First-principles data

Formula	Space group	System	Method	Remark	E_f [eV per atom]	experiment
WC-type niobium(III) nitride	-	-	DFT-PBE	-	-1.17	NbN (hexagonal): formation enthalpy -56.8 kcal/mol
pyrite-type copper diselenide	-	-	DFT-PBE	doubtful: it includes the strain energy of another functional's geometry	-0.07	CuSe2 (Pnnm): formation enthalpy -43.1 kJ/mol (powder, 298.15 K, calorimetry)
Pt2In3Sn	R3m	-	DFT-PBE	-	-0.46	-
3R-niobium(IV) sulfide	R3m	freestanding sheet, 1 layer	MACE-MPA-0 (machine-learned potential)	doubtful: it includes the strain energy of another functional's geometry	-1.02	-